Compound  Symmetry  System  experiment  Theory  Remark  Result
AsNaSeTe  P3m1, #156  -  -  PET-OMat-S (machine-learned potential)  without LO-TO splitting  highest zone-center phonon 240 cm⁻¹
ordered Sc0.25Ga0.5Al0.25N  P-42m, #111  at p = 16 GPa  -  PBEsol  -  volume 11 Å³ per atom
ZrGe2N4  R3m  +1.5% uniaxial strain along [0001]  -  PBEsol  -  calculated smallest direct gap 0.838 eV
As3La4  I-43d, #220  -  -  PBEsol  -  density 6.914 g/cm³; mean distance to the nearest neighbour 3.005 Å; lattice constant a 9.085 Å; mean distance from the As site to its 8 nearest neighbours 3.149 Å
ordered Ga0.75Al0.25N  Cm, #8  -  -  LDA  -  volume 11 Å³ per atom
CN4Ti3V2  R3m, #160  at p = 9 GPa  -  PBEsol  -  change in volume -2.701 %
WHfS3Te  P3m1  on the lattice of WMoS3Te  -  rev-vdW-DF2  -  calculated band gap 0.0 eV
Hg2STe  P3m1  -2% uniaxial strain along [0001]  -  PW91  -  energy relative to the unstrained cell 2.262 meV/atom; uniaxial stress, positive in tension -1.089 GPa
InAlN2  P3m1  -0.5% uniaxial strain along [0001]  -  PBEsol  -  lowest optical phonon at the zone centre (negative if imaginary) 143.0 cm⁻¹
LuTe2Tl  I4/mcm, #140  -  -  PBEsol  -  lowest optical phonon at the zone centre (negative if imaginary) 27.97 cm⁻¹
Cu2O  Pn-3m  -  a = 4.26 Å (cubic), density 6.1 g/cm³  LDA  -  lattice constant a 4.170 Å; density 6.554 g/cm³; mean distance to the nearest neighbour 1.806 Å
AgAlTe2  P3m1  -  -  r2SCAN  doubtful: it includes the strain energy of another functional's geometry  formation energy -0.3 eV per atom
wurtzite InN  P63mc, #186  -  bulk modulus 139 GPa (wurtzite, from measured elastic constants)  PW91  -  bulk modulus 125 GPa
CuSbOS  R3m  at 2 GPa  -  SevenNet-0 (machine-learned potential)  without LO-TO splitting  highest zone-center phonon 286 cm⁻¹
rutile-type F2V  -  -0.5% (001) biaxial strain  -  TPSS  -  magnetic moment 1.0 μB per atom
PdNi3  Cmmm  -3.6% biaxial strain in the (100) plane  -  MEAM (force field)  -  energy relative to the unstrained cell 34.56 meV/atom; mean in-plane stress, positive in tension -12.84 GPa
ordered LiTa0.5Nb0.5O3  R3, #146  ε_[0001] = -3%, uniaxial  -  HSE06@PBE  -  calculated smallest direct gap 5.580 eV
Ga3LuO6  Cm, #8  -  -  PBE+D3  -  bulk modulus 141 GPa
C3Ge5  Pmm2, #25  -  -  PET-MAD-S 1.6 (machine-learned potential)  -  shear modulus (Hill average) 94.97 GPa; Young's modulus (Hill average) 230.2 GPa
ReMoO6  P4/nmm  -3% biaxial strain in the (001) plane  -  r2SCAN  -  volume 13 Å³ per atom
Mg3Ir  P63/mmc  +4.5% biaxial strain in the (0001) plane, other dimensions held  -  PBEsol  -  density of states within about 0.2 eV of the Fermi level 0.373 states/eV per atom; energy relative to the unstrained cell 44.28 meV/atom; mean in-plane stress, positive in tension 7.707 GPa
As2OSr4  I4/mmm, #139  -  -  PBE  -  volume 28 Å³ per atom
ordered ZrSe0.5Te1.5  P-3m1, #164  P-3m1 ordering, 5% unlike pairs  -  LDA  -  density of states within about 0.4 eV of the Fermi level 0.477 states/eV per atom
alpha-CTa2  P-3m1, #164  +1% (0001) biaxial strain  unstrained CTa2 (P-3m1): volume 13.77 Å³/atom (293 K, diffraction)  SevenNet-0 (machine-learned potential)  -  volume 14 Å³ per atom
CN2NbZr2  I4mm, #107  -  -  r2SCAN  -  calculated band gap 0.0 eV
Ag3Mo2Ni3  Pm, #6  [010]–[100] shear strain: +3%  -  PBE  -  density of states within about 0.2 eV of the Fermi level 0.935 states/eV per atom; energy relative to the unstrained cell 2.079 meV/atom; shear stress 1.477 GPa
FeB-type PtY  Pnma, #62  ε_[001] = +2.4%, uniaxial  -  PBE  -  density of states within about 0.2 eV of the Fermi level 0.624 states/eV per atom
Si2Y  P6/mmm, #191  -  -  PBEsol  -  resistivity times mean free path, ρλ (in the basal plane) 6.794 10⁻¹⁶ Ω m²; resistivity times mean free path, ρλ (along c) 11.11 10⁻¹⁶ Ω m²
LaNi2Rh2Sm  Imm2, #44  -  -  PET-OMat-S (machine-learned potential)  -  shear modulus (Hill average) 39.29 GPa; Young's modulus (Hill average) 106.0 GPa
GeN2OSi  Cc, #9  -  -  rev-vdW-DF2  -  electron effective mass 0.42 electron masses
GeLuPd  P63mc, #186  -  -  PET-MAD-S 1.6 (machine-learned potential)  -  volume 19 Å³ per atom
HgPbSSe  R3m, #160  at p = 1 GPa  -  SevenNet-0 (machine-learned potential)  -  volume 26 Å³ per atom